vanadium rhodium carbide (V2RhC) (P63/mmc, hexagonal)
functional: r²SCAN
volumetric mass density: 7.92 g/cm^3
E_compound − E_competing phases: 14 meV/atom
E_coh: 6.15 eV/atom
Fermi-level density of states: 0.77 per eV per atom

Y2C electride, without spin polarization
functional: r²SCAN
computed electronic band gap: 0.00 eV
observed: Y2C (R-3m): band gap = 0 eV (metallic, no gap)

Tb4TeS3 (P63/mmc, hexagonal)
functional: r²SCAN
degree of elongation of the equilibrium particle shape: 1.09
Wulff shape flatness: 1
Wulff area ratio A_{hkl}/A_total for the dominant form: 53 %
mean specific surface energy of the Wulff polyhedron: 0.90 J/m²
formation energy E_f of 5 nm NPs: -1.958 eV/atom
sphericity of the Wulff shape: 0.95

rock-salt SrS(100) slab (Fm-3m, cubic)
functional: r2SCAN+rVV10
IE (semilocal DFT): 4.85 eV
E_vac − E_CBM (semilocal DFT): 2.00 eV

hexagonal Bi2Ge2Te5
functional: HSE06
computed electronic band gap: 0.98 eV

Ag16Cu8RuO4(PO4)7 (P1, triclinic)
functional: r²SCAN
site magnetic moment (max.): 1.14 μB
magnetic polarization J: 0.04 T

sulvanite-type Cu3TaSe4
functional: r²SCAN
energy cost of the most favourable interchange of two atoms of different species: 3.35 eV

bismuth aluminum zirconium oxide (Bi15AlZr16O56) (R-3m, rhombohedral)
functional: r²SCAN
volume: 14.2 Å3/atom

trirutile Fe2TeO6, neutral Te vacancy, Te-rich conditions
functional: r2SCAN+U
E_form: 10.26 eV

Sr16AlGe7O32 (P1)
functional: r2SCANh
volume: 14.8 Å3/atom

Sn4As3 (R-3m)
functional: r²SCAN
volume: 25.4 Å3/atom
observed: volume = 24.76 Å³/atom (diffraction)

Ag2GeS3(100) slab (Cmc21, orthorhombic)
functional: the study of adsorption in HSE06 (starting from r2SCAN's structures)
adsorption energy E_ads of CO calculated with the HSE06 hybrid functional: -0.16 eV

Mg4ZnO5 (C2/m)
functional: r²SCAN
formation energy from the elements: -2.71 eV/atom

Fe-Co compound FeCo3 (Fm-3m, cubic), (110) slab
functional: RPBE
remark: on (110), nearest to Co
dissociative adsorption barrier of gas-phase H2 (RPBE): 0.10 eV

alpha-Mg3N2(111) slab
functional: r²SCAN
valence band maximum below the vacuum level: 3.51 eV

PbSb2Te4 (R-3m, rhombohedral)
functional: HSE06
net magnetization: 0.00 μ_B/atom

calcium chromium niobium oxide (Ca2CrNbO6) (P21/c, monoclinic), (001) slab
functional: r²SCAN
E_surf: 1.42 J/m²

Ni-Ir compound NiIr4 (I4/m, tetragonal)
functional: r²SCAN
compression modulus: 338 GPa

LiMgPO4 (Pnma, orthorhombic)
functional: r²SCAN
computed electronic band gap: 6.49 eV

Ba6Sb3O2 (C2/m, monoclinic)
functional: r²SCAN
computed electronic band gap: 0.40 eV

Li-Ag-Sn compound Li3Ag3Sn (P63/m, hexagonal)
functional: r2SCAN+rVV10
shear modulus G: 21 GPa
Young's modulus (Y): 55 GPa

BaCO3 (R3m, rhombohedral)
functional: HSE06
computed electronic band gap: 6.41 eV

Na-Ag-In compound Na3AgIn2 (Fd-3m, cubic)
functional: r²SCAN
shear modulus G: 13 GPa
Young's modulus (Y): 33 GPa

ZnIn2TeS3(001) slab (P2/m, monoclinic)
functional: r2SCAN+rVV10
valence band maximum below the vacuum level: 5.88 eV